Simulation summary

In the lab, InGaO3 (P63/mmc) shows a volume of 11.42 Å³/atom (diffraction). We ran PBE+D3(BJ) on InGaO3 in Cm and found that its volume is 12.4 Å³ per atom.

When Au9HgSn2 in C2 is calculated with PBE, the volume is 19.3 Å³ per atom.

We ran PBEsol on YHfCoNi in Pmc21 (+1.6% uniaxial strain along [100]) and found that its volume is 17.0 Å³ per atom.

When Sr2SnMnO6 in P-3m1 is calculated with PBEsol (remark: not the ground state), the volume is 13.9 Å³ per atom.